Calculated properties

compound & space group & case & functional & remark & result & observed \\
\hline
RhCu & I4₁/amd & - & r²SCAN & - & electronic DOS in a window of about ±0.2 eV centered on the Fermi energy 1.245 states/eV per atom; ⟨vF⟩ 2.310 10⁵ m/s; direction-averaged Drude plasma frequency 3.992 eV; Drude ħω_p (ab-plane component) 4.299 eV; ħω_p,c 3.292 eV; mean ρ0 × λ over crystal directions 10.12 10⁻¹⁶ Ω m² & - \\
Pb₄SSe₂Te & P4/mmm & biaxially strained by +1% in the (001) plane, cell otherwise fixed & DFT-LDA & - & elastic strain energy 2.682 meV/atom; average in-plane stress (tensile positive) 1.517 GPa & - \\
ZrSnSe3Te & P3m1 & - & rVV10 & - & bulk modulus B 31 GPa & - \\
HBr phase III & Cmc21 & - & vdW-DF-cx & without LO-TO splitting & ω_max(Γ) 1892 cm^-1 & - \\
Au₂Ga₂Se₃S & Cm & - & r²SCAN & - & calculated density 6.405 g/cm³; average nearest-neighbor distance ⟨dNN⟩ 2.369 Å; lattice parameter a 7.884 Å; cell parameter along the b axis 7.901 Å; lattice parameter c 7.706 Å; conventional unit-cell parameter β 119.9 deg & - \\
PbZn₄SSe₄ & R3m & lattice parameters set to CdZn₄SSe₄ values & HSE12s & - & calculated Eg^dir 1.856 eV & - \\
Pb₄SnSSe₄ & R3m & - & r²SCAN & doubtful & effective mass of electrons 0.14 m0 & - \\
Ca3Zn5O8 & P3m1 & - & DFT-LDA & doubtful: it includes the strain energy of another functional's geometry & E_f -2.2 eV/atom & - \\
HfMo3S6Te2 & P3m1 & - & r²SCAN+D3(BJ) & - & bulk modulus B 51 GPa & - \\
SrPt₂ZnMg & I4̄m2 & - & r²SCAN+SOC & - & electronic DOS in a window of about ±0.2 eV centered on the Fermi energy 0.354 states/eV per atom & - \\
Ba₂MgO₃ & P3̄m1 & - & GGA-PBEsol & - & V/N 17 Å³ per atom & - \\
Mg₂Cd₂ZnS₅ & Cm & - & r²SCAN+D3(BJ)-ATM & - & effective mass of electrons 0.23 m0 & - \\
AgInGeO₄ & I4̄ & - & MS-PBEl & doubtful & harmonic mean of the directional hole effective masses 3.347 m0 & - \\
Sc₂TiB₆ & P6/mmm & - & DFT-LDA & - & V/N 9 Å³ per atom & - \\
NaLi₂Sb & Amm2 & - & HSE & - & calculated band gap Eg 0.9 eV & - \\
BaNiBr6 & R-3m & - & GGA-PBEsol & - & V/N 27 Å³ per atom & - \\
GeSiC2 & R3m & at 10 GPa & HSE12s & - & calculated band gap Eg 0.9 eV & - \\
Ti₂SiO & R3m & - & GGA-PBEsol & - & lowest zone-center optical phonon frequency (negative if imaginary) 159.1 cm^-1 & - \\
Ru₃AlNi₂ & P3m1 & - & PET-OMat-S (machine-learned potential) & - & E_f -0.1 eV/atom & - \\
Ti₄CN & I4̄m2 & - & HSE & - & calculated band gap Eg 0.0 eV & - \\
Y3Au3Ag3Al2Ga & Imm2 & +3.6% uniaxial strain along [001] & r²SCAN & without LO-TO splitting & ω_max(Γ) 214 cm^-1 & - \\
NaSrZnBi & F4̄3m & - & mBJ & - & effective mass of electrons 0.23 m0 & - \\
Ta₃Ru₄Cu & Pmmm & - & GGA-PBEsol & - & V/N 15 Å³ per atom & - \\
Ag2In2Se3S & Pm & - & GGA-PBEsol & without LO-TO splitting & ω_max(Γ) 332 cm^-1 & - \\
HfZrTiTe₆ & P312 & - & DFT-LDA & doubtful: it includes the strain energy of another functional's geometry & E_f -0.8 eV/atom & - \\
L10 AuCu & P4/mmm & -2% uniaxial strain along [100] & r²SCAN & - & lowest zone-center optical phonon frequency (negative if imaginary) 138.1 cm^-1 & - \\
Cu₄InSn & F4̄3m & - & SCAN & doubtful: it includes the strain energy of another functional's geometry & E_f 0.0 eV/atom & - \\
Ca₂SeTe & P4/mmm & - & r²SCAN50 & - & calculated band gap Eg 5.0 eV & - \\
CsIrS₂ & R3̄m & - & r²SCAN & - & effective mass of electrons 0.41 m0 & - \\
Al2O3 & Pnma & - & GGA-PBEsol & doubtful: two programs disagree under PBEsol & V/N 11 Å³ per atom & Al2O3 (R-3c): volume = 8.50 Å³/atom (diffraction) \\
In₃AlAs₂Sb₂ & P3m1 & - & r²SCAN & without LO-TO splitting & ω_max(Γ) 337 cm^-1 & - \\
Mg2RuIn2Ga & C2/m & - & HSE & - & polycrystalline transverse sound velocity 2.594 km/s; Debye temperature from elastic constants 319.6 K & - \\